Calculated properties

## α-SnO (P4/nmm), -2% uniaxial strain along [110]
rVV10 results
cell volume per atom: 18.5 Å³ per atom
experiment: unstrained SnO (P4/nmm): volume 18.13 Å³/atom (296 K, diffraction)

## Sb3Al2PAs4 (R3m)
DFT (r2SCAN) results
cell volume per atom: 29.4 Å³ per atom

## Al3As2Sb (Pmn21)
PET-MAD-S 1.6 (machine-learned potential) results
cell volume per atom: 25.0 Å³ per atom

## γ-Si3N4 (Fd-3m)
PBEsol+D3(BJ) results
cell volume per atom: 8.2 Å³ per atom
experiment: Si3N4 (P63/m): volume 10.39 Å³/atom (200 K, diffraction)

## Sr5ZnO6 (C2/m)
DFT-PBEsol results
cell volume per atom: 15.7 Å³ per atom

## SnZrF6 (R-3)
DFT-PBEsol results
cell volume per atom: 21.3 Å³ per atom
experiment: SnZrF6 (P2/c): volume 13.83 Å³/atom (295 K, diffraction)

## CdSnS2 (P4/mmm)
MS-PBEl results
cell volume per atom: 22.6 Å³ per atom

## W8AlB3 (P422)
DFT-PBEsol results
cell volume per atom: 12.8 Å³ per atom

## Cd4Zn2Se2Te3S (P1)
DFT-PBEsol results
cell volume per atom: 28.2 Å³ per atom

## TiNb2Ga (P4/mmm)
r2SCAN+SOC results
cell volume per atom: 16.8 Å³ per atom

## NbSi2C3 (P3m1)
optB88-vdW results
cell volume per atom: 11.9 Å³ per atom

## MgCuPtAl (F-43m)
DFT-PBEsol results
cell volume per atom: 14.3 Å³ per atom

## TiAg (Pmma), biaxially strained by -2.4% in the (010) plane
HSE03 results
cell volume per atom: 17.0 Å³ per atom
experiment: unstrained TiAg (P4/mmm): volume 17.17 Å³/atom (diffraction)

## Ga3NP2 (Imm2), biaxially strained by +0.8% in the (001) plane
MACE-MPA-0+D3(BJ) (machine-learned potential) results
cell volume per atom: 16.9 Å³ per atom

## Cu2HgGeSe2Te2 (Fmm2)
PET-MAD-S 1.6 (machine-learned potential) results
cell volume per atom: 26.0 Å³ per atom

## Ta2HfSi2C5 (P3m1)
r2SCAN+SOC results
cell volume per atom: 12.9 Å³ per atom

## LiYAuTl (F-43m)
MS-B86bl results
cell volume per atom: 20.2 Å³ per atom

## NaBeAs (P4/nmm)
r2SCANh results
cell volume per atom: 17.1 Å³ per atom
experiment: NaBeAs (P63/mmc): volume 18.85 Å³/atom (diffraction)

## NbV3O10 (Pm)
SCAN+rVV10 results
cell volume per atom: 11.5 Å³ per atom

## Pt2Mo-type MoNi2
PET-OMat-S (machine-learned potential) results
cell volume per atom: 12.3 Å³ per atom

## YPtGe (P63mc)
rev-vdW-DF2 results
cell volume per atom: 19.9 Å³ per atom

## In3YSb2S6 (Cm)
hybrid DFT (HSE06) results
cell volume per atom: 27.2 Å³ per atom

## V4Rh (I4/m)
hybrid DFT (HSE06) results
cell volume per atom: 13.0 Å³ per atom

## AgH4WNS4 (I-4)
MACE-MPA-0+D3(BJ) (machine-learned potential) results
cell volume per atom: 16.6 Å³ per atom